[r²SCAN+U] MoFeLa₂O₆ [P2₁/c]: computed E_gap = 1.39 eV [experiment: LaFe0.5Mo0.5O3 (alloy, orthorhombic perovskite, Pbnm, Pnma): optical gap = 2.03 eV (ceramic, 298 K, direct allowed transition, diffuse reflectance)]
[PBE0] Ba₉Si₁₂O₁₅C₆N₂₀ [P1]: computed E_gap = 5.66 eV
[HSE06 hybrid DFT] In₈SbP₇ [P3m1]: computed E_gap = 1.04 eV
[r2SCAN meta-GGA] Mn4Al3Si4 [I4/mmm]: computed E_gap = 0.00 eV
[HSE06 hybrid DFT] SnPd₃O₈ [P2]: computed E_gap = 1.53 eV
[DD-RSH-CAM with spin-orbit coupling] Ge₃SiS₈ [I-4]: computed E_gap = 4.01 eV
[r2SCAN meta-GGA] Al₇Fe₃N₁₀ [R3m]: computed E_gap = 0.23 eV
[r²SCAN+U] MgCu₂O₄ [P2/m]: computed E_gap = 0.58 eV
[HSE06 hybrid DFT] VMg₃S₄ [I4/mmm]: computed E_gap = 2.92 eV
[HSE06 hybrid DFT] SrLa2O4 [R-3m]: computed E_gap = 3.53 eV
[HSE06 hybrid DFT] W₄Se₅S₃ [R3m]: computed E_gap = 1.52 eV
[r²SCAN0] Re₅La₃O₂₂ [R-3]: computed E_gap = 3.00 eV
[HSE06 hybrid DFT] SnAl₂ZnSb₄ [I-4]: computed E_gap = 0.82 eV
[G0W0 with spin-orbit coupling] TaK₂SbO₆ [P4/mmm]: computed E_gap = 2.80 eV
[HSE06+D3] MoWSe₄ [P-6m2]: computed E_gap = 1.27 eV [experiment: Mo0.5W0.5Se2 (monolayer, P63/mmc): optical gap = 1.65 eV (monolayer, 12 K, photoluminescence)]
[r2SCAN meta-GGA] BeZn₃Se₄ [P-4m2]: computed E_gap = 2.13 eV
[HSE06 hybrid DFT] AlIn₇P₈ [F-43m]: computed E_gap = 1.70 eV
[r2SCAN meta-GGA] Ni₆LiO₇ [R-3]: computed E_gap = 0.00 eV
[HSE06 hybrid DFT] Pd₃K₄Cs₂C₆ [C222₁]: computed E_gap = 2.35 eV
[r2SCAN meta-GGA] SnHgCu₂Te₄ [I-42m]: computed E_gap = 0.00 eV
[r2SCAN meta-GGA] Ni3InGeSi [P-6m2]: computed E_gap = 0.00 eV
[HSE06 hybrid DFT] AgSe [R-3m]: computed E_gap = 0.00 eV
[HSE06 hybrid DFT] Be₂SiS₄ [P-42m]: computed E_gap = 3.17 eV
[HSE06 hybrid DFT] IrScS₃ [R-3]: computed E_gap = 1.62 eV
[HSE06 hybrid DFT] IrMgBa₂O₆ [Fm-3m]: computed E_gap = 1.64 eV
[DD-RSH-CAM with spin-orbit coupling] YBiGaAlO6 [P21]: computed E_gap = 4.76 eV
[HSE06 hybrid DFT] Cr₂O₃F [Pmn2₁]: computed E_gap = 0.64 eV
[r²SCANh] CuBO₂ delafossite: computed E_gap = 2.68 eV
[HSE06 hybrid DFT] AlGaO₃ [Pna2₁]: computed E_gap = 5.45 eV [experiment: AlGaO3 (alloy, R-3c): band gap = 6.45 eV (film, XPS energy-loss onset)]
[r²SCAN+rVV10] AlGaZnSiN₄ [Pc]: computed E_gap = 3.81 eV
[DD-RSH-CAM with spin-orbit coupling] ZrAl₃ZnN₅ [R3m]: computed E_gap = 3.65 eV
[HSE06 hybrid DFT] CuSbTe2 [Cmc21]: computed E_gap = 0.61 eV